Calculated properties

Compound  Symmetry  System  Method  Remark  Result  measured
Sc2SbS  Pnma  (102) surface plane  r2SCAN  -  surface energy γ 0.95 J/m^2  -
mercury telluride (HgTe)  Pnnm  -  the study of doping limits (r2SCAN+rVV10, against HSE06's band edges)  -  p-type Fermi-level pinning energy above the valence-band maximum -0.18 eV; CBM energy minus n-type Fermi-level pinning energy -0.11 eV  -
manganese platinum antimonide Mn5Pt6Sb5  I-4  (312) surface plane  r2SCAN  -  surface energy γ 0.97 J/m^2  -
Co-In compound CoIn3  P4_2/mnm  -  r2SCAN+rVV10  -  formation energy -0.02 eV/atom  -
MgSi4As18  Pbam  -  r2SCAN+rVV10  -  ρ_calc 4.15 g/cm^3; energy relative to the most stable decomposition products 77 meV/atom; cohesive energy 3.35 eV/atom; density of states at the Fermi level 0.05 per eV per atom  -
radium nickel carbide RaNiC2  P4/nmm  (100) surface plane  RPBE  -  H adsorption energy (RPBE) 0.18 eV  -
Li3BiNi2O6  Fddd  elements: metals  r2SCAN+U  -  formation energy E_f of the most favorable swap defect between two different elements 0.28 eV  -
In16Mo7SeO48  Cmmm  -  r2SCANh  -  calculated SOC-corrected band gap 2.15 eV; ρ_calc 6.41 g/cm^3  -
TcO(PO4)  P4/n  -  HSE06  -  calculated Eg^dir 2.64 eV  -
alpha-Bi5O7I  -  -  DD-r2SCANH with spin-orbit coupling  -  calculated energy band gap 3.60 eV  band gap 2.59 eV (orthorhombic, powder, UV-Vis diffuse reflectance)
LiCuAl2Se4  Pc  -  r2SCAN+rVV10  -  B0 56 GPa  -
Sc-Ni-Cu compound ScNi3Cu2  R3m  (10-14) surface plane, spin-paired calculation  r2SCAN  -  surface energy γ 2.06 J/m^2  -
Rb31SrLaTi7O32  P1  -  r2SCANh  -  calculated energy band gap 2.92 eV  -
zinc molybdenum oxide ZnMo2O4  Fd-3m  -  r2SCAN+U  -  average volume per atom 12.0 Å^3/atom  -
barium zinc arsenide BaZn2As2  P-3m1  -  HSE06  -  calculated Eg^dir 1.09 eV; calculated SOC-corrected band gap 0.89 eV  BaZn2As2 (tetragonal ThCr2Si2-type (beta), I4/mmm): band gap 0.23 eV (ceramic, four-probe dc conductivity)
FeSn2(CN)6  P-3  -  HSE06  -  calculated energy band gap 4.75 eV  -
Ga3AsS3  R3m  -  r2SCAN  -  average volume per atom 21.6 Å^3/atom  -
sodium barium thorium fluoride Na3Ba2Th3F18  Im-3m  (211) surface plane  r2SCAN  perhaps lowered by a distortion  surface energy γ 0.60 J/m^2  -
CdTi4(AsO4)6  P2_1/c  -  r2SCAN  -  ρ_calc 3.76 g/cm^3; energy relative to the most stable decomposition products 13 meV/atom; cohesive energy 5.01 eV/atom  -
vanadium gallium carbide V2Ga2C  P6_3/mmc  -  r2SCAN  -  average volume per atom 13.1 Å^3/atom  -
La9Ta2PoO21  C2/m  -  r2SCANh  -  net spin moment 0.00 Bohr magnetons per atom  -
BiZnInOF6  P2_1/c  -  r2SCAN+rVV10  -  average volume per atom 13.1 Å^3/atom  -
rock-salt HfC  Fm-3m  -  r2SCAN, for its lowest face  -  specific surface energy 1.86 J/m^2; work function 4.16 eV  work function 4.63 eV
MgHf4N5  I4/m  (001) surface  r2SCAN  -  surface energy γ 1.68 J/m^2  -
LaTmO2Te  I4mm  interstitial H  the study of a defect (r2SCAN, against HSE06's band edges)  -  ΔHf of the defect at EF = E_VBM + Eg/2 in its most favorable growth limit 1.36 eV; H⁺ interstitial formation energy at the valence band edge 0.91 eV  -
Ni2Ge2P  P2_1/m  (100) surface plane, spin-paired calculation  PBEsol  -  vacuum work function 4.50 eV  -
strontium disilicide (SrSi2)  P6/mmm  -  r2SCAN  -  ρ_calc 3.50 g/cm^3; cohesive energy 4.07 eV/atom; density of states at the Fermi level 0.578 per eV per atom  SrSi2 (cubic, P4332): density 3.45 g/cm³ (about 1.5 wt% Ca impurity, X-ray density)
Al32AsP31  Pm  -  an optimally tuned hybrid (PBE-based, with a spin-orbit correction)  -  calculated band gap indirectness (E_dir − Eg) from the optimally tuned hybrid 0.20 eV  -
Ba3Ag(PF6)8  Fmm2  -  r2SCAN  -  ρ_calc 3.14 g/cm^3; energy relative to the most stable decomposition products 22 meV/atom; cohesive energy 4.26 eV/atom  -
Mg2Ni2Ta2O9  Pbcn  (101) surface  r2SCAN+U  -  surface energy γ 1.44 J/m^2  -
LAMOX (La2Mo2O9)  P-1  -  r2SCAN+U  -  average volume per atom 13.5 Å^3/atom  -
C15 LuCo2  -  -  r2SCAN  -  maximum local magnetic moment 1.50 μB; saturation magnetic polarisation Js 0.58 T; absolute DOS spin polarization at EF 69 %; energy of the lowest non-ferromagnetic order relative to the ferromagnetic state 63 meV per magnetic atom  -